First-principles data

When Mg3BN3 (P4/mmm) (biaxially strained by -1% in the (001) plane) is calculated with mBJ, the calculated minimum direct band gap is 1.459 eV. We ran r²SCAN on BiScS3 (P2_1/m) (remark: doubtful: two programs disagree under PBEsol) and found that its β (conventional cell) is 97.11 °. We ran BLYP on CaAl2Se4 (Cccm) and found that its mean atomic volume is 27.7 Å3/atom. When InGaAlVAs4 (Pm) (+2.4% uniaxial strain along [100]) is calculated with r2SCAN0, the calculated band gap is 2.01 eV. When TiNiCuAl (F-43m) (at 12 GPa) is calculated with HSE06 (remark: without LO-TO splitting), the ω_max(Γ) is 346 cm⁻¹. We ran r²SCAN on In2Ga3As2Sb3 (R3m) ((10-10) biaxial strain, ε_∥ = +1%, ε_⊥ = 0) and found that its calculated band gap is 0.00 eV. We ran vdW-DF-cx on SrCaNCl (R3m) and found that its mean atomic volume is 20.6 Å3/atom. When BaCaCu4Si4 (Cmmm) is calculated with MACE-MPA-0 (machine-learned potential) (remark: without LO-TO splitting), the ω_max(Γ) is 352 cm⁻¹. We ran HISS on BaNiPF (P4/nmm) and found that its average DOS within approximately ±0.2 eV of the Fermi level is 0.278 states/eV per atom. We ran r²SCAN on PtIn (R-3m) and found that its calculated density is 14.54 g/cm^3, its average nearest-neighbour interatomic distance is 2.840 angstrom and its mean bond length at the Pt site for 8-fold coordination is 2.843 angstrom. We ran GGA-PBEsol on LiInO2 (I-42d) (remark: without LO-TO splitting) and found that its ω_max(Γ) is 593 cm⁻¹. In the lab, unstrained NiMn (Pm-3m) shows a volume of 13.23 Å³/atom (diffraction). When B2 NiMn (uniaxial [111] strain of +3%) is calculated with HSE06, the mean atomic volume is 13.2 Å3/atom.